We ran DFT-HSE06 on CrYF6 (R-3, No. 148) (-4.5% biaxial (0001) strain at constant perpendicular cell length) and found that its max. atomic spin moment ms is 2.576 μ_B, its elastic strain energy is 5.176 meV/atom and its mean biaxial stress (tension positive) is -0.978 GPa.
When Cd3La2Ca (P4/mmm, No. 123) is calculated with DFT-r2SCAN, the theoretical density is 6.111 g/cc, the average distance from each atom to its closest neighbor is 3.366 angstrom, the lattice parameter a is 3.891 angstrom, the unit cell dimension c is 11.76 angstrom and the mean distance d_avg of the 8 nearest atoms from the Cd site is 3.378 angstrom.
When InAl2B2N5 (Imm2) (+1.5% uniaxial strain along [001]) is calculated with DFT-HSE06 (remark: without LO-TO splitting), the highest optical phonon frequency at Γ is 963 1/cm.
When MgTe (P-3m1) is calculated with r2SCAN+D3(BJ) (remark: without LO-TO splitting), the highest optical phonon frequency at Γ is 261 1/cm.
We ran DFT-PBEsol on LaCuNiGe2 (I-4m2) (on the lattice of LaCuAuGe2) and found that its electronic density of states near the Fermi level (within about 0.2 eV) is 0.523 states/eV per atom, its direction-averaged ωp is 4.607 eV, its intraband plasma frequency ωp (E ∥ ab) is 4.163 eV, its intraband plasma frequency ωp (E ∥ c) is 5.386 eV, its ⟨ρλ⟩ (orientational average) is 13.80 10⁻¹⁶ Ω m² and its basal-plane ρλ is 16.33 10⁻¹⁶ Ω m².
When NaNCO (R3m, No. 160) (pressure: 10 GPa) is calculated with DFT (LDA), the average volume per atom is 11 A^3/atom. Measurements on NaNCO (R3m) at ambient pressure find a volume of 13.93 Å³/atom (diffraction).
We ran DFT-r2SCAN on GaInSe2 (R3m) and found that its theoretical density is 5.696 g/cc, its average distance from each atom to its closest neighbor is 2.803 angstrom and its lattice parameter a is 3.987 angstrom.
We ran DFT-HSE06 on InGaN2 (P3m1) (-2% uniaxial strain along [0001]) and found that its theoretical bandgap energy is 1.6 eV. As measured, In0.5Ga0.5N (alloy, wurtzite, P63mc) has a band gap of 1.75 eV (film, 295 K, optical absorption).
When Hf2S (P-3m1) is calculated with DFT-r2SCAN, the basal-plane ρλ is 31.64 10⁻¹⁶ Ω m² and the product of resistivity and electron mean free path along the c direction is 19.50 10⁻¹⁶ Ω m².
We ran HSE12s on PbSnIn8 (C2/m, No. 12) ((010) biaxial strain, ε = -0.8%) (remark: doubtful: the k-mesh, or the interpolation on it, may be too coarse) and found that its elastic strain energy is 0.650 meV/atom.
When MoNaLiO4 (I-4, No. 82) is calculated with DFT-PBEsol, the enthalpy of formation is -2.1 eV per atom.
We ran DFT-PBEsol on Bi2Mg2BaO8 (R-3, No. 148) (remark: without LO-TO splitting) and found that its highest optical phonon frequency at Γ is 656 1/cm.
We ran HISS+SOC on Ga3In2P5 (I-4m2, No. 119) (at the lattice parameters of In2Ga3As5) and found that its theoretical lowest direct band-gap energy E_dir is 1.485 eV. When Ga0.6In0.4P (alloy, F-43m) is measured, the band gap is 1.85 eV (approximate; 30-35 nm film made by In ion implantation of GaP(111) and annealing).
When B7N4As3 (I-4m2, No. 119) is calculated with GW (G₀W₀@r2SCAN), the theoretical bandgap energy is 1.0 eV.
When Mg2Cd3S3Se2 (R3m) (+3% biaxial strain in the (0001) plane) is calculated with DFT-PBEsol, the elastic strain energy is 12.71 meV/atom and the mean biaxial stress (tension positive) is 2.645 GPa.
When SnCu2Te3 (Cm, No. 8) is calculated with DFT-PBEsol, the average volume per atom is 28 A^3/atom.
When OsRb2O2F4 (C2/m, No. 12) is calculated with DFT-r2SCAN, the lattice parameter a is 10.11 angstrom, the cell length b is 6.115 angstrom, the unit cell dimension c is 4.768 angstrom, the theoretical density is 5.285 g/cc, the average distance from each atom to its closest neighbor is 2.115 angstrom and the conventional unit cell angle β is 90.91 deg.
When Cr7Ge (Pm-3, No. 200) is calculated with GAM, the average volume per atom is 12 A^3/atom.
We ran DFT (LDA) on γ-titanium aluminide (-3% [001] uniaxial strain, lateral dimensions fixed) (remark: without LO-TO splitting) and found that its highest optical phonon frequency at Γ is 341 1/cm.
We ran PET-OMAD-S (machine-learned potential) on PbB2Se2S2 (C2) and found that its shear sound speed (polycrystalline) is 2.150 km s⁻¹ and its Debye characteristic temperature from elastic data is 262.3 K.
We ran PET-OMAD-S (machine-learned potential) on La2Cu2GeSn (P-6m2, No. 187) and found that its enthalpy of formation is -0.6 eV per atom.
We ran DFT-PBEsol on In2Rb2SiGe3O12 (P1, No. 1) and found that its average volume per atom is 14 A^3/atom.
We ran PET-OMAD-S (machine-learned potential) on InAgC4P2N2 (Cmm2, No. 35) (remark: without LO-TO splitting) and found that its highest optical phonon frequency at Γ is 2237 1/cm.
When In5PSb4 (R3m, No. 160) ((0001) biaxial strain, ε = -3%) is calculated with DFT-r2SCAN (remark: without LO-TO splitting), the highest optical phonon frequency at Γ is 304 1/cm.
When AlGaS2Se (Cm, No. 8) (+1% biaxial (100) strain at constant perpendicular cell length) is calculated with DFT-r2SCAN, the static dielectric constant κ is 8.
We ran DFT-HSE06 on GaAl3As2Sb2 (C2, No. 5) and found that its theoretical bandgap energy is 1.7 eV.
We ran PET-OMat-S (machine-learned potential) on Mo2BGe (P6_3/mmc, No. 194) and found that its C44 is 149.9 GPa, its Hill-averaged Poisson ratio is 0.292, its longitudinal sound speed in the polycrystalline material is 6.294 km s⁻¹, its shear sound speed (polycrystalline) is 3.412 km s⁻¹ and its Debye characteristic temperature from elastic data is 473.8 K.
We ran r2SCAN+rVV10 on LaScSe2 (P4/mmm) (on the lattice of YScSe2) and found that its electronic density of states near the Fermi level (within about 0.2 eV) is 0.590 states/eV per atom and its mean Fermi speed is 6.285 10⁵ m/s.
We ran EV93 on SnK2GeTe4 (Fmm2, No. 42) (remark: doubtful) and found that its hole effective mass (harmonic mean over directions) is 1.104 m₀.
We ran DFT-PBEsol on ScCrCu2O4 (C2/m, No. 12) (remark: doubtful) and found that its electron effective mass is 1.16 m₀.
When TiLiKRbOF5 (Imm2, No. 44) is calculated with DFT-PBEsol (remark: without LO-TO splitting), the highest optical phonon frequency at Γ is 862 1/cm.
We ran DFT-PBEsol on ε-dititanium nitride (uniaxially strained by -0.75% along [110]) and found that its minimum optical phonon frequency ω_min at the Γ point (imaginary modes negative) is 78.66 1/cm.